* CsBi2F7, (100) film, about 7 Å thick (on the ordered crystal's own axes): MS1 calculated band gap 3.95 eV
* Zr3ZnO [Cmcm], (110) surface, 6.5 Å film: HSE03 calculated band gap 0.00 eV
* Co4Mn4SiGe3 [Pm]: GGA-PBEsol calculated band gap 0.00 eV
* Ru5Rh [C2/m], (100) surface, 4.7 Å film: HSE calculated band gap 0.00 eV
* La6CSb2, (111) film, about 12 Å thick (on the ordered crystal's own axes): HSE calculated band gap 0.00 eV
* Sr3P2 [P-3m1], (10-10) face, 17.6 Å thick: HSE calculated band gap 0.49 eV
* VNaF4 [P21/c]: GGA-PBEsol calculated band gap 0.00 eV
* InTi2N MAX phase, (10-10) face, 10.6 Å thick: HISS calculated band gap 0.00 eV; vs experiment: bulk InTi2N (Cr2AlC type, P63/mmc): band gap 0 eV (a metal, no gap)
* K2HOBr [P21/m], (100) surface, 6.3 Å film: HSE calculated band gap 4.65 eV
* Cu2In [Cmcm], (001) surface, 6.4 Å film: BEEF-vdW calculated band gap 0.00 eV
* W2Zr3 [Fmmm]: GGA-PBEsol (remark: doubtful: it relaxed to a cell whose proportions differ from the given one's by over 8%) calculated band gap 0.00 eV
* MoSSe [Pnnm]: HSE06+D3 calculated band gap 1.48 eV; vs experiment: MoSSe (P3m1): optical gap 1.78 eV (film, 1 layer, 0 K, photoluminescence of the neutral exciton)